GaSc3O6 (R-3) by PBEsol → calculated largest Eg near the Fermi energy 4.387 eV, calculated energy separation between the highest filled and lowest empty states 4.387 eV
Al4GaScN6 (P3m1) by PBE0 → calculated largest Eg near the Fermi energy 4.781 eV, calculated energy separation between the highest filled and lowest empty states 4.781 eV
Ga2Sr3As4 (C2/c), La(Sr) defect (6-fold site), 1 in 12 by r2SCAN → calculated largest Eg near the Fermi energy 0.998 eV, calculated energy separation between the highest filled and lowest empty states 0.000 eV
Hg2PdRb2Cl8 (C2/m), F(Cl) defect (1-fold site), 1 in 16 by RS-DDH → calculated largest Eg near the Fermi energy 5.099 eV, calculated energy separation between the highest filled and lowest empty states 5.099 eV
zinc-blende MgSe, Cr(Mg) defect, 12.5% Cr by mBJ → calculated largest Eg near the Fermi energy 1.852 eV, calculated energy separation between the highest filled and lowest empty states 0.000 eV [experiment: undoped MgSe (zinc blende, F-43m): band gap 4.05 eV (300 K)]
NiRb2Br5 (I4mm) by B1WC → calculated largest Eg near the Fermi energy 1.348 eV, calculated energy separation between the highest filled and lowest empty states 1.348 eV, maximum site-projected spin moment 0.906 Bohr magnetons
Hg2CdTe3 (P3m1) by HSE06 → calculated largest Eg near the Fermi energy 0.280 eV, calculated energy separation between the highest filled and lowest empty states 0.280 eV
Mo2W2S7Te (Pm) by HLE16 → calculated largest Eg near the Fermi energy 0.730 eV, calculated energy separation between the highest filled and lowest empty states 0.730 eV
Sr3AsClBr2 (P4/mmm), neutral Br-on-Cl antisite, 28-atom cell by PBEsol → calculated largest Eg near the Fermi energy 1.343 eV, calculated energy separation between the highest filled and lowest empty states 1.343 eV
pyrite-type GeN2 (Pa-3), Mg substituting for Ge, 12.5% Mg by AM05 → calculated largest Eg near the Fermi energy 1.880 eV, calculated energy separation between the highest filled and lowest empty states 0.000 eV
Sn2La2O7 pyrochlore, Pr(La) defect, 1 in 8 by HSE06 (remark: doubtful) → calculated largest Eg near the Fermi energy 3.472 eV [experiment: undoped Sn2La2O7 (pyrochlore, Fd-3m): band gap 4.3 eV]
NaMgSO4F (C2/c), neutral O vacancy (site 1 of 2), 32-atom cell by LDA → calculated largest Eg near the Fermi energy 5.097 eV, calculated energy separation between the highest filled and lowest empty states 5.097 eV
K3BP2 (C2/c), Ar(i)[0] defect, 24-atom cell by HISS → calculated largest Eg near the Fermi energy 2.534 eV, calculated energy separation between the highest filled and lowest empty states 2.534 eV
H4MnPO5F (P-1) by N12-SX → calculated largest Eg near the Fermi energy 4.661 eV, calculated energy separation between the highest filled and lowest empty states 4.661 eV, maximum site-projected spin moment 4.568 Bohr magnetons
Hg5CdTe6 (P3m1), V(Te)[0] defect (site 4 of 6), 36-atom cell by B1WC → calculated largest Eg near the Fermi energy 0.246 eV, calculated energy separation between the highest filled and lowest empty states 0.246 eV
post-perovskite MgGeO3, P(Mg) defect, 1 in 6 by HSE06 (remark: doubtful) → calculated largest Eg near the Fermi energy 1.223 eV [experiment: undoped MgGeO3 (Pbca): optical gap 5.68 eV (polycrystal, 295 K, diffuse reflectance)]
PtCoF6 (P-31c), V(Co)[0] defect, 48-atom cell by HSE06 → calculated largest Eg near the Fermi energy 2.072 eV, calculated energy separation between the highest filled and lowest empty states 0.124 eV, total magnetization of the cell 17 Bohr magnetons, maximum site-projected spin moment 3.109 Bohr magnetons
MgCaK2As2 (P-4m2), Si(As) defect, 1 in 8 by LDA (remark: doubtful) → calculated largest Eg near the Fermi energy 0.484 eV
MgBeSe2 (Cm), neutral Se vacancy (next to 1 Be), 48-atom cell by r2SCANh → calculated largest Eg near the Fermi energy 2.723 eV, calculated energy separation between the highest filled and lowest empty states 2.723 eV
monoclinic VLi3F6 by TASK (remark: doubtful) → calculated largest Eg near the Fermi energy 1.762 eV
mullite-type Al4Bi2O9, Co(Al) defect (6-fold site), 1 in 8 by DD-r2SCANH+SOC → calculated largest Eg near the Fermi energy 4.899 eV, calculated energy separation between the highest filled and lowest empty states 4.899 eV
trigonal CdHg3Zn2S6 (P3m1, no. 156), boron-on-zinc substitution (site 2 of 2), 1 out of 6 by HSE06 → calculated largest Eg near the Fermi energy 1.011 eV, calculated energy separation between the highest filled and lowest empty states 0.000 eV
Th3P4-type Th3As4 by HSE06 → calculated largest Eg near the Fermi energy 0.608 eV, calculated energy separation between the highest filled and lowest empty states 0.608 eV [experiment: band gap 0.39 eV (experimental value quoted from Schoenes et al.)]
BaTiO3 (Amm2), Er substituting for Ti, 1 in 8 by HSE06 → calculated largest Eg near the Fermi energy 1.272 eV, calculated energy separation between the highest filled and lowest empty states 1.222 eV, total magnetization of the cell 4 Bohr magnetons, maximum site-projected spin moment 3.413 Bohr magnetons [experiment: undoped BaTiO3 (perovskite, P4mm): band gap 3.3 eV (approximate)]
ε-InSe (P-6m2) by HSE06 → calculated largest Eg near the Fermi energy 1.165 eV, calculated energy separation between the highest filled and lowest empty states 1.165 eV [experiment: band gap 1.31 eV (4 K, near-band-edge photoluminescence peak)]
monoclinic WZnO4 by r2SCANh → calculated largest Eg near the Fermi energy 4.215 eV, calculated energy separation between the highest filled and lowest empty states 4.215 eV
MgAg2SiTe4 (I-42m), Na substituting for Ag, 1 in 8 by r2SCAN → calculated largest Eg near the Fermi energy 1.011 eV, calculated energy separation between the highest filled and lowest empty states 1.011 eV
Lu2SrO4 (I4_1/amd) by HSE06 → calculated largest Eg near the Fermi energy 4.906 eV, calculated energy separation between the highest filled and lowest empty states 4.906 eV
ZrSrGeO5 (C2/c), Bi(Zr) defect, 1 in 4 by DD-r2SCANH → calculated largest Eg near the Fermi energy 2.601 eV, calculated energy separation between the highest filled and lowest empty states 2.451 eV, total magnetization of the cell 1 Bohr magnetons, maximum site-projected spin moment 0.236 Bohr magnetons
InGa4As4Sb (Cm), neutral As vacancy (site 4 of 4), 30-atom cell by HSE06 → calculated largest Eg near the Fermi energy 0.456 eV, calculated energy separation between the highest filled and lowest empty states 0.000 eV
Ba2CN2Br2 (C2/m) by PBEsol → calculated largest Eg near the Fermi energy 3.892 eV, calculated energy separation between the highest filled and lowest empty states 3.892 eV
alpha-GeSe (Pnma), Pt(Ge) defect, 6.25% Pt by HSE06 → calculated largest Eg near the Fermi energy 1.183 eV, calculated energy separation between the highest filled and lowest empty states 1.183 eV [experiment: undoped GeSe (Pnma): band gap 1.2 eV (optical)]